Simulation summary

CsNpWO₆ in Imma, No. 74 was studied in HSE06 hybrid DFT, where its calculated smallest direct gap equals 2.21 eV. C3H10NO3P in P21 was studied in HSE06 hybrid DFT, where its calculated smallest direct gap equals 7.47 eV and its calculated band gap with SOC equals 7.47 eV. Within HSE06 hybrid DFT, lanthanum ferrite in P4mm, No. 99 is found to have a calculated smallest direct gap of 3.83 eV. Within HSE06 hybrid DFT, Tutton salt K₂Cu(SO₄)₂·6H₂O is found to have a calculated smallest direct gap of 4.53 eV. Tl3U2PuSe6 in C2/m was studied in HSE06 hybrid DFT, where its calculated smallest direct gap equals 1.04 eV. Within HSE06 hybrid DFT, Ba₂Pu₂O₇ in Imma, No. 74 is found to have a calculated smallest direct gap of 2.71 eV. CdZnS2 in Pna21 was studied in HSE06 hybrid DFT, where its calculated smallest direct gap equals 2.69 eV and its calculated band gap with SOC equals 2.68 eV. In the lab, In4Te3 (Pnnm) shows a band gap of 0.48 eV and a band gap of 0.48 eV (In4Se3 type, orthorhombic, direct). tetraindium tritelluride in Pnnm, No. 58 was studied in HSE06 hybrid DFT, where its calculated smallest direct gap equals 0.48 eV, its calculated band gap with SOC equals 0.44 eV and its calculated minimum vertical band gap in the presence of SOC equals 0.44 eV.